Relaxed structures from a DFT study of interstitial Co in LiTaO3 (R3c)

They can include metastable forms and reference structures, such as a clean host or a free molecule. Learned potentials proposed many of the starting structures, and made any amorphous part.

A periodic cell (CoLi38O114Ta38, charge +2, atomic moments summing to 2.9 μB), relaxed in r2SCAN:
191
Lattice="7.706 10.3812 4.6005 12.8434 -1.483 -4.6005 -5.1374 11.8642 -4.6005" pbc="T T T"
Li 7.711 10.381 -9.168
O 8.352 8.952 -7.532
O 6.147 10.549 -7.526
O 8.638 11.67 -7.524
Li 5.143 8.9 -6.889
Li 10.269 8.898 -6.873
Li 7.705 13.352 -6.868
Ta 10.278 5.925 -6.183
Ta 2.573 10.413 -6.173
Ta 7.729 10.403 -6.198
Ta 10.269 14.83 -6.178
O 12.215 3.02 -5.231
O 9.281 4.606 -5.219
O 6.805 5.725 -5.217
O 11.93 5.731 -5.219
O 4.512 7.466 -5.235
O 9.639 7.461 -5.223
O 1.559 9.076 -5.236
O 6.721 9.06 -5.23
O 11.841 9.06 -5.233
O -0.926 10.192 -5.232
O 4.228 10.19 -5.231
O 9.363 10.17 -5.224
O 1.923 11.931 -5.219
O 7.073 11.916 -5.226
O 12.202 11.913 -5.227
O 4.138 13.507 -5.217
O 9.278 13.519 -5.226
O 6.792 14.622 -5.228
O 11.928 14.628 -5.241
O 9.656 16.36 -5.18
O 11.84 17.974 -5.18
Li 2.57 7.422 -4.864
Li 10.267 2.953 -4.573
Li 7.724 7.41 -4.575
Li 12.826 7.429 -4.618
Li 0.002 11.884 -4.578
Li 5.145 11.873 -4.567
Li 10.277 11.866 -4.569
Li 7.716 16.317 -4.574
Li 12.843 16.317 -4.573
Ta 10.275 0.002 -3.883
Ta 7.719 4.446 -3.873
Ta 12.804 4.406 -3.91
Ta -0.046 8.944 -3.933
Ta 5.197 8.918 -3.93
Ta 10.289 8.884 -3.894
Ta -2.561 13.366 -3.894
Ta 2.569 13.361 -3.874
Ta 7.705 13.351 -3.875
Ta 12.848 13.351 -3.883
Ta 15.416 17.792 -3.874
Ta 10.278 17.798 -3.784
O 3.263 5.966 -2.977
O 0.966 7.544 -2.986
O 3.483 8.741 -2.981
O 8.628 -0.201 -2.927
O 5.785 1.535 -2.92
O 10.921 1.539 -2.935
O 3.577 3.126 -2.926
O 8.72 3.125 -2.921
O 13.851 3.136 -2.929
O 6.067 4.243 -2.919
O 11.203 4.26 -2.919
O 8.354 5.984 -2.92
O 13.624 5.955 -2.947
O 6.136 7.585 -2.922
O 11.312 7.558 -2.945
O -1.649 8.694 -2.929
O 8.636 8.69 -2.927
O 13.777 8.685 -2.934
O 0.644 10.423 -2.926
O 5.787 10.436 -2.931
O 10.928 10.417 -2.922
O 16.069 10.422 -2.923
O -1.564 12.031 -2.928
O 3.573 12.034 -2.918
O 8.717 12.026 -2.93
O 13.856 12.025 -2.933
O 0.921 13.144 -2.922
O 6.06 13.143 -2.92
O 11.201 13.136 -2.927
O 16.331 13.138 -2.922
O -1.919 14.909 -2.942
O 3.215 14.89 -2.923
O 8.346 14.886 -2.925
O 13.494 14.881 -2.928
O 0.991 16.475 -2.917
O 6.143 16.473 -2.927
O 11.272 16.459 -2.882
O 16.419 16.474 -2.918
O 3.49 17.588 -2.934
O 8.622 17.608 -2.883
O 13.767 17.583 -2.924
O 10.941 19.329 -2.883
Li 7.709 1.491 -2.268
Li -0.018 5.909 -2.296
Li 5.175 5.924 -2.304
Li 10.28 5.938 -2.264
Li 2.561 10.416 -2.305
Li 7.712 10.389 -2.275
Li 12.855 10.382 -2.27
Li -0.002 14.833 -2.263
Li 5.135 14.83 -2.269
Li 10.278 14.829 -2.293
Li 15.418 14.827 -2.268
Li 7.708 19.286 -2.29
Ta 2.562 7.418 -1.885
Li 15.437 5.927 -1.741
Ta 0.007 2.94 -1.602
Ta 5.146 2.974 -1.581
Ta 10.274 2.957 -1.569
Ta 7.727 7.43 -1.599
Ta 12.855 7.424 -1.578
Ta 17.993 7.41 -1.574
Ta 10.288 11.837 -1.6
Ta -0.022 11.875 -1.602
Ta 5.135 11.87 -1.584
Ta 15.408 11.875 -1.571
Ta 2.584 16.317 -1.57
Ta 7.684 16.301 -1.571
Ta 12.872 16.299 -1.57
Ta 5.111 20.77 -1.601
O 1.93 0.059 -0.628
O 4.139 1.652 -0.622
O 1.652 2.759 -0.633
O 6.789 2.771 -0.62
O 4.489 4.504 -0.618
O 9.639 4.498 -0.628
O 1.599 6.136 -0.638
O 6.692 6.106 -0.629
O 11.851 6.089 -0.644
O 4.158 7.222 -0.623
O 9.358 7.211 -0.627
O 14.49 7.192 -0.587
O 1.937 8.908 -0.646
O 12.217 8.935 -0.628
O 17.334 8.948 -0.643
O 7.067 8.952 -0.634
O 4.141 10.535 -0.62
O 9.268 10.541 -0.623
O 14.408 10.543 -0.63
O 19.551 10.542 -0.626
O 1.65 11.65 -0.634
O 6.783 11.658 -0.624
O 11.925 11.652 -0.626
O 17.06 11.655 -0.629
O 4.491 13.395 -0.621
O 9.629 13.384 -0.629
O 14.77 13.399 -0.618
O 1.569 14.998 -0.626
O 6.698 14.98 -0.616
O 11.852 14.978 -0.628
O 4.223 16.109 -0.618
O 9.35 16.097 -0.633
O 7.047 17.849 -0.633
O 1.932 17.853 -0.629
O 4.134 19.447 -0.624
O 1.641 20.557 -0.624
Li 2.571 4.431 -0.02
Li 7.723 4.452 0.027
Li 5.16 8.909 -0.011
Li 10.282 8.899 0.03
Li 15.413 8.895 0.02
Li 7.696 13.338 0.023
Li 12.852 13.341 0.034
Li 2.566 13.365 0.027
Li 5.132 17.797 0.032
Ta 5.189 5.922 0.699
Ta 10.279 5.931 0.717
Co 2.571 7.436 0.653
Ta 2.557 10.444 0.684
Ta 7.69 10.379 0.705
Ta 12.851 10.388 0.725
Ta 5.132 14.826 0.727
Ta 10.264 14.772 0.671
O 3.454 5.833 1.669
O 5.777 7.466 1.671
O 10.916 7.467 1.671
O 3.495 8.967 1.661
O 8.697 9.062 1.678
O 13.858 9.065 1.675
O 6.032 10.163 1.658
O 11.197 10.172 1.666
O 8.349 11.911 1.671
O 6.144 13.507 1.68
O 8.64 14.629 1.679
O 5.781 16.359 1.681
Li 7.706 7.409 2.332
Li 5.141 11.862 2.336
Li 10.283 11.859 2.327

A periodic cell (CoLi38O114Ta38, charge +4, atomic moments summing to 1 μB), relaxed in r2SCAN:
191
Lattice="7.706 10.3812 4.6005 12.8434 -1.483 -4.6005 -5.1374 11.8642 -4.6005" pbc="T T T"
Li 7.718 10.384 -9.165
O 8.354 8.954 -7.536
O 6.158 10.554 -7.531
O 8.653 11.678 -7.518
Li 5.146 8.908 -6.916
Li 10.263 8.892 -6.886
Li 7.69 13.35 -6.871
Ta 10.291 5.916 -6.19
Ta 2.567 10.419 -6.178
Ta 7.745 10.414 -6.21
Ta 10.238 14.817 -6.169
O 12.264 3.041 -5.257
O 11.918 14.639 -5.264
O 9.297 4.6 -5.217
O 6.812 5.721 -5.22
O 11.959 5.726 -5.228
O 9.648 7.447 -5.22
O 4.515 7.463 -5.232
O 11.837 9.048 -5.242
O 1.559 9.075 -5.235
O 6.73 9.063 -5.228
O -0.929 10.198 -5.233
O 4.221 10.187 -5.23
O 9.371 10.157 -5.227
O 1.923 11.937 -5.221
O 7.079 11.914 -5.228
O 12.21 11.903 -5.232
O 4.141 13.509 -5.22
O 9.288 13.518 -5.225
O 6.799 14.609 -5.234
O 9.648 16.368 -5.198
O 11.841 17.968 -5.19
Li 2.57 7.415 -5.127
Li 10.26 2.929 -4.589
Li 7.738 7.398 -4.597
Li 12.799 7.427 -4.61
Li 0.006 11.9 -4.598
Li 5.139 11.873 -4.577
Li 10.281 11.857 -4.569
Li 7.714 16.314 -4.578
Li 12.845 16.315 -4.577
Ta 5.226 8.926 -3.96
Ta -0.069 8.963 -3.967
Ta 10.274 -0.001 -3.89
Ta 7.736 4.443 -3.882
Ta 12.782 4.373 -3.937
Ta 10.3 8.869 -3.908
Ta 7.689 13.343 -3.865
Ta -2.552 13.381 -3.906
Ta 2.568 13.375 -3.883
Ta 12.85 13.354 -3.892
Ta 15.428 17.783 -3.867
Ta 10.279 17.798 -3.801
O 10.921 1.547 -2.954
O 3.313 5.942 -2.981
O 13.797 5.94 -3.026
O 0.937 7.511 -2.975
O 11.346 7.534 -2.97
O 3.477 8.773 -2.955
O 13.864 12.023 -2.95
O -1.916 14.95 -2.969
O 3.486 17.58 -2.953
O 8.632 -0.207 -2.932
O 5.794 1.539 -2.911
O 3.586 3.123 -2.934
O 8.738 3.128 -2.926
O 13.849 3.136 -2.933
O 6.083 4.229 -2.928
O 11.229 4.282 -2.907
O 8.346 5.986 -2.917
O 6.119 7.586 -2.919
O -1.648 8.687 -2.933
O 8.638 8.685 -2.934
O 13.771 8.684 -2.934
O 0.653 10.399 -2.919
O 5.781 10.436 -2.931
O 10.934 10.4 -2.92
O 16.088 10.391 -2.896
O -1.556 12.034 -2.936
O 3.579 12.049 -2.926
O 8.721 12.022 -2.938
O 0.93 13.131 -2.914
O 6.056 13.142 -2.911
O 11.204 13.123 -2.936
O 16.328 13.126 -2.92
O 3.207 14.898 -2.925
O 8.346 14.879 -2.929
O 13.492 14.881 -2.936
O 0.96 16.477 -2.903
O 6.147 16.475 -2.935
O 11.273 16.469 -2.882
O 16.422 16.471 -2.911
O 8.632 17.601 -2.88
O 13.773 17.584 -2.925
O 10.932 19.323 -2.88
Li -0.083 5.87 -2.391
Li 5.236 5.882 -2.376
Li 2.569 10.481 -2.377
Li 7.721 1.495 -2.275
Li 10.289 5.949 -2.267
Li 7.711 10.398 -2.287
Li 12.862 10.399 -2.273
Li -0.008 14.827 -2.254
Li 5.129 14.832 -2.275
Li 10.285 14.822 -2.325
Li 15.42 14.821 -2.276
Li 7.702 19.281 -2.314
Ta 2.568 7.389 -2.043
Li 15.433 5.941 -1.767
Ta 0.029 2.912 -1.632
Ta 10.277 2.949 -1.568
Ta 5.15 2.988 -1.585
Ta 18.016 7.39 -1.568
Ta 7.738 7.451 -1.62
Ta 12.855 7.466 -1.56
Ta 10.293 11.812 -1.616
Ta -0.04 11.869 -1.62
Ta 5.122 11.861 -1.588
Ta 15.401 11.881 -1.569
Ta 2.595 16.322 -1.567
Ta 7.68 16.289 -1.579
Ta 12.882 16.3 -1.579
Ta 5.095 20.777 -1.613
O 11.864 6.092 -0.664
O 17.337 8.935 -0.659
O 1.939 0.07 -0.63
O 4.147 1.667 -0.618
O 1.664 2.761 -0.641
O 6.79 2.785 -0.616
O 4.49 4.534 -0.634
O 9.649 4.5 -0.638
O 6.646 6.138 -0.643
O 1.72 6.186 -0.552
O 9.348 7.211 -0.631
O 14.493 7.202 -0.592
O 12.202 8.935 -0.623
O 7.06 8.96 -0.641
O 4.115 10.517 -0.628
O 9.256 10.537 -0.632
O 14.395 10.543 -0.635
O 19.559 10.551 -0.632
O 1.646 11.583 -0.644
O 11.921 11.648 -0.627
O 17.057 11.645 -0.635
O 6.768 11.655 -0.62
O 4.476 13.384 -0.618
O 9.621 13.368 -0.636
O 14.773 13.398 -0.619
O 1.562 15.004 -0.639
O 6.691 14.975 -0.62
O 11.855 14.977 -0.64
O 4.221 16.108 -0.618
O 9.35 16.087 -0.634
O 7.053 17.842 -0.637
O 1.939 17.86 -0.633
O 4.135 19.452 -0.626
O 1.642 20.562 -0.624
O 4.045 7.295 -0.527
O 1.944 8.754 -0.525
Li 2.595 4.416 -0.014
Li 7.743 4.46 0.011
Li 5.163 8.933 0.002
Li 10.271 8.903 0.037
Li 15.418 8.9 0.025
Li 7.678 13.331 -0.003
Li 12.86 13.346 0.024
Li 2.544 13.369 -0.036
Li 5.135 17.79 0.024
Co 2.56 7.424 0.591
Ta 10.26 14.726 0.627
Ta 5.221 5.916 0.692
Ta 10.284 5.929 0.707
Ta 7.675 10.373 0.689
Ta 12.857 10.407 0.737
Ta 2.56 10.467 0.698
Ta 5.121 14.81 0.718
O 3.384 5.984 1.583
O 3.424 8.859 1.599
O 6.005 10.148 1.635
O 5.789 7.462 1.67
O 10.907 7.47 1.666
O 8.688 9.068 1.68
O 13.856 9.068 1.674
O 11.197 10.172 1.664
O 8.352 11.911 1.66
O 6.153 13.513 1.682
O 8.657 14.639 1.677
O 5.764 16.353 1.672
Li 7.719 7.398 2.33
Li 10.298 11.853 2.316
Li 5.154 11.857 2.351

A periodic cell (CoLi38O114Ta38, charge +5, atomic moments summing to 1.9 μB), relaxed in r2SCAN with forces of up to 0.11 eV/Å left:
191
Lattice="7.706 10.3812 4.6005 12.8434 -1.483 -4.6005 -5.1374 11.8642 -4.6005" pbc="T T T"
Li 7.727 10.41 -9.148
O 8.365 8.941 -7.514
O 6.146 10.553 -7.52
O 8.635 11.666 -7.515
Li 5.135 8.895 -7.028
Li 7.713 13.373 -6.889
Li 10.259 8.884 -6.85
Ta 2.517 10.393 -6.207
Ta 7.744 10.413 -6.208
Ta 10.299 14.859 -6.184
Ta 10.294 5.923 -6.15
O 4.453 7.447 -5.268
O 6.733 9.031 -5.267
O 4.221 10.21 -5.269
O 12.21 3.015 -5.198
O 9.273 4.609 -5.189
O 6.768 5.719 -5.195
O 11.95 5.71 -5.221
O 9.645 7.449 -5.186
O 1.569 9.069 -5.195
O 11.858 9.062 -5.185
O -0.932 10.178 -5.216
O 9.356 10.16 -5.207
O 1.931 11.918 -5.207
O 7.07 11.898 -5.196
O 12.213 11.896 -5.206
O 4.134 13.524 -5.184
O 9.284 13.509 -5.218
O 6.78 14.623 -5.191
O 11.919 14.608 -5.212
O 9.626 16.362 -5.213
O 11.861 17.909 -5.174
Li 2.543 7.409 -4.637
Li 7.716 7.394 -4.632
Li 10.287 11.839 -4.582
Li 0.009 11.882 -4.582
Li 5.146 11.881 -4.643
Li 10.284 2.973 -4.547
Li 12.826 7.384 -4.548
Li 7.688 16.315 -4.545
Li 12.858 16.273 -4.545
Ta 5.136 8.895 -4.128
Ta 7.695 4.38 -3.919
Ta 12.853 4.454 -3.853
Ta -0.057 8.939 -3.922
Ta 10.279 8.892 -3.856
Ta 12.861 13.318 -3.887
Ta -2.557 13.374 -3.887
Ta 2.565 13.352 -3.856
Ta 7.775 13.371 -3.926
Ta 10.276 0.04 -3.835
Ta 10.232 17.775 -3.834
Ta 15.446 17.767 -3.835
O 8.618 -0.194 -2.912
O 5.776 1.529 -2.898
O 10.928 1.548 -2.895
O 3.57 3.128 -2.902
O 8.716 3.126 -2.903
O 13.868 3.128 -2.922
O 6.061 4.228 -2.915
O 11.215 4.246 -2.895
O 3.24 5.979 -2.87
O 8.316 5.974 -2.893
O 13.493 6 -2.916
O 1.014 7.602 -2.893
O 6.109 7.642 -2.915
O 11.289 7.579 -2.897
O -1.651 8.679 -2.903
O 3.565 8.682 -2.909
O 8.61 8.712 -2.87
O 13.798 8.691 -2.899
O 0.63 10.427 -2.916
O 5.735 10.368 -2.916
O 10.912 10.424 -2.902
O 16.086 10.4 -2.913
O -1.564 12.024 -2.898
O 3.557 11.995 -2.87
O 8.713 12.031 -2.915
O 13.852 12.003 -2.923
O 0.923 13.135 -2.902
O 6.076 13.118 -2.897
O 11.194 13.133 -2.898
O 16.323 13.115 -2.922
O -1.913 14.891 -2.923
O 3.198 14.883 -2.898
O 8.342 14.881 -2.905
O 13.49 14.861 -2.913
O 16.425 16.45 -2.893
O 0.982 16.506 -2.9
O 6.122 16.487 -2.894
O 11.266 16.457 -2.913
O 3.464 17.583 -2.914
O 8.601 17.586 -2.894
O 13.772 17.573 -2.919
O 10.899 19.323 -2.921
Li 5.185 5.912 -2.495
Li 2.526 10.346 -2.489
Li 7.696 10.425 -2.496
Li -0.031 5.913 -2.259
Li 10.297 5.913 -2.258
Li 15.38 5.909 -2.254
Li 15.431 14.805 -2.284
Li 5.135 14.863 -2.259
Li 7.674 19.269 -2.285
Li 7.719 1.473 -2.249
Li 12.826 10.379 -2.229
Li 0.005 14.816 -2.233
Li 10.271 14.845 -2.249
Ta 7.726 7.337 -1.662
Ta 2.486 7.432 -1.669
Li 5.148 8.895 -1.702
Ta 5.198 11.929 -1.677
Ta 5.162 2.928 -1.611
Ta 15.423 11.828 -1.581
Ta -0.047 11.856 -1.611
Ta 10.29 11.902 -1.611
Ta 12.853 16.26 -1.606
Ta 5.098 20.764 -1.581
Ta -0.027 2.975 -1.549
Ta 10.267 2.984 -1.549
Ta 12.84 7.383 -1.547
Ta 2.591 16.325 -1.548
Ta 7.689 16.293 -1.549
Ta 17.979 7.41 -1.368
O 1.935 0.049 -0.611
O 4.136 1.661 -0.605
O 1.638 2.737 -0.614
O 6.767 2.77 -0.585
O 4.453 4.546 -0.646
O 9.625 4.524 -0.62
O 1.62 6.123 -0.593
O 6.663 6.115 -0.613
O 11.828 6.096 -0.597
O 9.298 7.237 -0.594
O 14.515 7.189 -0.631
O 12.216 8.945 -0.612
O 17.286 8.944 -0.575
O 1.97 8.966 -0.614
O 9.241 10.48 -0.647
O 14.396 10.546 -0.611
O 19.517 10.523 -0.629
O 6.772 11.605 -0.609
O 11.9 11.647 -0.604
O 1.71 11.661 -0.647
O 17.063 11.652 -0.613
O 4.49 13.328 -0.597
O 9.624 13.372 -0.584
O 14.766 13.38 -0.615
O 1.551 15.004 -0.613
O 6.676 14.967 -0.62
O 11.826 14.991 -0.605
O 4.213 16.091 -0.598
O 9.334 16.094 -0.585
O 7.061 17.835 -0.588
O 1.923 17.872 -0.63
O 4.131 19.431 -0.61
O 1.673 20.593 -0.575
O 4.331 7.514 -0.501
O 6.74 8.887 -0.505
O 4.346 10.278 -0.498
Li 2.513 4.434 0.015
Li 10.312 8.854 0.018
Li 12.819 13.343 0.019
Li 2.583 13.397 0.015
Li 7.735 4.446 0.052
Li 15.37 8.899 0.054
Li 7.687 13.367 0.055
Li 5.14 17.776 0.056
Co 5.127 8.897 0.492
Ta 5.111 5.808 0.658
Ta 10.259 5.936 0.748
Ta 7.822 10.411 0.658
Ta 12.809 10.374 0.715
Ta 2.468 10.463 0.663
Ta 5.136 14.811 0.746
Ta 10.267 14.822 0.745
O 5.732 7.559 1.628
O 3.675 9.049 1.631
O 5.993 10.077 1.628
O 3.494 5.761 1.687
O 10.903 7.477 1.679
O 8.673 9.04 1.689
O 13.83 9.059 1.687
O 11.174 10.174 1.679
O 8.324 11.87 1.699
O 6.152 13.486 1.687
O 8.624 14.604 1.703
O 5.773 16.335 1.705
Li 7.732 7.4 2.344
Li 5.131 11.895 2.351
Li 10.277 11.871 2.368

A periodic cell (CoLi38O114Ta38, charge +6, atomic moments summing to 2.7 μB), relaxed in r2SCAN:
191
Lattice="7.706 10.3812 4.6005 12.8434 -1.483 -4.6005 -5.1374 11.8642 -4.6005" pbc="T T T"
Li 7.731 10.411 -9.154
O 8.364 8.94 -7.514
O 6.148 10.555 -7.519
O 8.638 11.669 -7.517
Li 5.136 8.894 -7.074
Li 10.254 8.883 -6.861
Li 7.718 13.383 -6.915
Ta 10.297 5.922 -6.159
Ta 2.509 10.395 -6.218
Ta 7.75 10.42 -6.217
Ta 10.305 14.863 -6.19
O 4.455 7.442 -5.266
O 6.737 9.032 -5.265
O 4.219 10.213 -5.266
O 12.213 3.021 -5.201
O 9.274 4.607 -5.199
O 6.768 5.718 -5.194
O 11.952 5.709 -5.227
O 9.649 7.449 -5.193
O 1.569 9.071 -5.195
O 11.861 9.059 -5.185
O -0.933 10.187 -5.226
O 9.358 10.16 -5.211
O 1.932 11.92 -5.212
O 7.072 11.897 -5.194
O 12.218 11.893 -5.211
O 4.135 13.526 -5.192
O 9.29 13.506 -5.228
O 6.782 14.624 -5.199
O 11.923 14.607 -5.214
O 9.629 16.362 -5.215
O 11.864 17.911 -5.176
Li 2.538 7.407 -4.69
Li 7.726 7.389 -4.694
Li 5.146 11.89 -4.693
Li 10.291 2.975 -4.553
Li 10.296 11.837 -4.601
Li 0.01 11.892 -4.599
Li 7.686 16.32 -4.552
Li 12.859 16.273 -4.553
Li 12.82 7.378 -4.547
Ta 5.137 8.895 -4.16
Ta 7.694 4.354 -3.944
Ta 12.858 4.458 -3.855
Ta 10.288 8.891 -3.869
Ta -0.074 8.95 -3.943
Ta 12.863 13.312 -3.891
Ta -2.552 13.379 -3.89
Ta 2.563 13.359 -3.868
Ta 7.793 13.38 -3.945
Ta 10.278 0.041 -3.84
Ta 10.234 17.774 -3.839
Ta 15.448 17.768 -3.839
O 8.622 -0.196 -2.913
O 5.777 1.53 -2.901
O 10.933 1.546 -2.898
O 3.574 3.135 -2.903
O 8.719 3.119 -2.913
O 13.875 3.133 -2.927
O 6.07 4.229 -2.918
O 11.219 4.243 -2.901
O 3.24 5.981 -2.88
O 8.336 5.957 -2.905
O 13.493 6.005 -2.92
O 0.996 7.596 -2.904
O 6.105 7.641 -2.908
O 11.29 7.579 -2.899
O -1.656 8.681 -2.912
O 3.568 8.683 -2.909
O 8.608 8.711 -2.878
O 13.789 8.698 -2.899
O 0.629 10.421 -2.918
O 5.738 10.361 -2.907
O 10.907 10.422 -2.904
O 16.095 10.393 -2.917
O -1.563 12.024 -2.9
O 3.561 11.993 -2.879
O 8.711 12.037 -2.919
O 13.854 11.995 -2.928
O 0.929 13.13 -2.904
O 6.082 13.135 -2.905
O 11.195 13.133 -2.901
O 16.326 13.108 -2.927
O -1.906 14.895 -2.928
O 3.2 14.883 -2.9
O 8.347 14.886 -2.914
O 13.494 14.857 -2.916
O 16.424 16.449 -2.897
O 0.982 16.49 -2.899
O 6.125 16.49 -2.902
O 11.268 16.46 -2.914
O 3.462 17.579 -2.92
O 8.603 17.589 -2.897
O 13.775 17.571 -2.919
O 10.899 19.323 -2.92
Li 5.179 5.902 -2.535
Li 2.522 10.354 -2.529
Li 7.708 10.427 -2.536
Li 7.725 1.467 -2.26
Li -0.049 5.904 -2.267
Li 10.321 5.9 -2.265
Li 15.439 14.797 -2.314
Li 5.138 14.884 -2.266
Li 10.274 14.852 -2.261
Li 7.667 19.268 -2.313
Li 15.384 5.919 -2.246
Li 12.819 10.383 -2.227
Li 0.008 14.805 -2.229
Ta 7.756 7.311 -1.718
Ta 2.46 7.418 -1.717
Li 5.136 8.892 -1.729
Ta 5.198 11.956 -1.719
Ta 5.167 2.93 -1.62
Ta 10.269 2.985 -1.558
Ta 15.426 11.818 -1.588
Ta -0.045 11.853 -1.62
Ta 10.29 11.903 -1.621
Ta 12.858 16.25 -1.618
Ta 7.689 16.294 -1.558
Ta 5.093 20.768 -1.588
Ta -0.024 2.982 -1.544
Ta 12.838 7.382 -1.544
Ta 2.596 16.322 -1.544
Ta 17.981 7.411 -1.37
O 4.468 4.558 -0.652
O 9.228 10.485 -0.653
O 1.714 11.645 -0.652
O 1.936 0.053 -0.614
O 4.138 1.666 -0.611
O 1.641 2.743 -0.613
O 6.771 2.773 -0.585
O 9.626 4.526 -0.626
O 1.623 6.125 -0.599
O 6.663 6.148 -0.604
O 11.824 6.096 -0.6
O 9.295 7.238 -0.6
O 14.518 7.189 -0.636
O 12.213 8.945 -0.614
O 17.288 8.943 -0.577
O 1.997 8.95 -0.606
O 14.395 10.544 -0.614
O 19.518 10.523 -0.635
O 6.751 11.589 -0.603
O 11.897 11.646 -0.61
O 17.063 11.653 -0.615
O 4.492 13.324 -0.6
O 9.622 13.371 -0.584
O 14.759 13.374 -0.626
O 1.556 15 -0.614
O 6.675 14.968 -0.627
O 11.826 14.988 -0.611
O 4.218 16.087 -0.601
O 9.334 16.093 -0.592
O 7.06 17.837 -0.598
O 1.924 17.873 -0.636
O 4.131 19.434 -0.614
O 1.672 20.595 -0.576
O 4.336 7.533 -0.493
O 6.713 8.882 -0.491
O 4.359 10.267 -0.491
Li 2.519 4.437 0.005
Li 10.307 8.857 0.005
Li 15.37 8.9 0.047
Li 12.811 13.338 0.003
Li 2.585 13.392 0.004
Li 5.138 17.772 0.048
Li 7.746 4.443 0.054
Li 7.685 13.382 0.054
Co 5.135 8.896 0.467
Ta 5.123 5.793 0.67
Ta 10.255 5.937 0.745
Ta 7.832 10.434 0.672
Ta 12.805 10.377 0.709
Ta 2.455 10.46 0.672
Ta 5.139 14.807 0.744
Ta 10.262 14.814 0.731
O 5.731 7.562 1.623
O 3.684 9.046 1.623
O 5.993 10.077 1.623
O 3.498 5.773 1.684
O 10.896 7.48 1.673
O 8.661 9.037 1.685
O 13.828 9.059 1.684
O 11.169 10.177 1.672
O 8.345 11.881 1.702
O 6.161 13.485 1.681
O 8.626 14.606 1.701
O 5.772 16.334 1.699
Li 7.728 7.394 2.355
Li 5.141 11.89 2.355
Li 10.291 11.879 2.374
